Calculated properties

MgZn3O4 (Amm2), -0.8% uniaxial strain along [010]
functional: DFT-PBEsol
calculated lowest direct band-gap energy E$_{dir}$: 1.109 eV
measured: MgZn3O4 (alloy, P63mc): band gap = 3.83 eV (film, optical absorption)

TaGa3 (I4/mmm), +1% biaxial strain in the (001) plane
functional: PET-OMAD-S (machine-learned potential)
volume per atom: 15.6 Å^3/atom
measured: unstrained TaGa3 (I4/mmm): volume = 16.05 Å³/atom (diffraction)

rhombohedral AsGaInSb (R3m)
functional: revPBE
N(E$_F$): 0.095 states/eV per atom

orthorhombic Co$_2$NiRh (Pmm2), uniaxial strain ∥ [010]: +2.4%
functional: DFT-PBEsol
average DOS within approximately ±0.2 eV of the Fermi level: 1.058 states/eV per atom
near-E$_F$ spin polarization: -44.19 %
max. atomic spin moment m$_s$: 1.906 Bohr magnetons